## In2GaAlSbAs3 (space group Cm)
PBE results
calculated density: 4.964 g/cm^3
⟨dNN⟩: 2.555 Å
cell length a: 28.17 Å
lattice constant b: 4.304 Å
c lattice constant: 7.454 Å
β (conventional cell): 95.05 degrees

## GeO16Si6Sn (space group C2, monoclinic), V_O× (site 3 of 8), 24-atom simulation cell, with respect to the elemental phases
PBEsol results
energy of formation: 3.75 eV

## 2H-CuInO2(11-20) (space group P6_3/mmc, hexagonal), 8.4-Å-thick slab
PBE results
ionisation energy: 4.60 eV

## CdI2-type HfSe2, free-standing 2D crystal, layer count 1
LDA results
ionisation energy: 5.58 eV

## CdF3H5Mg3 (space group Amm2, orthorhombic)
HSE06@PBE results
calculated bandgap: 3.91 eV

## NaH2AlCO5 (space group Imma, orthorhombic)
PBEsol results
cell length a: 5.598 Å
lattice constant b: 6.755 Å
c lattice constant: 10.28 Å
observed: a = 5.585, b = 6.759, c = 10.425 Å (diffraction, on the paper's own axes)

## SnGeSb4Te8 (space group C2/m), sheet, 1 layer
HSE06@PBE results
ionisation energy: 4.86 eV

## Sn3SSe5, Bi substituting for Se (site 4 of 5) in a sheet, 1 in 15
vdW-DF2 results
remark: doubtful: it includes the strain energy of another functional's geometry
energy of substitution: 1.45 eV

## Al3Ga2N6Sc(010) (space group C2/m, monoclinic), 8.9-Å-thick slab
RPBE results
calculated bandgap: 0.29 eV

## WSe2, sheet
optB88-vdW results
ionisation energy: 5.20 eV

## GaS (space group R-3m, rhombohedral), free-standing 2D crystal, 2-layer stack
PBE+D3(BJ) results
ionisation energy: 5.95 eV
observed: GaS (P63/mmc): ionisation energy = 6.5 eV

## Sb4S3Te3 (space group Cm), sheet, 3 layers
r²SCAN+D3(BJ)-ATM results
remark: doubtful
vacuum work function: 5.90 eV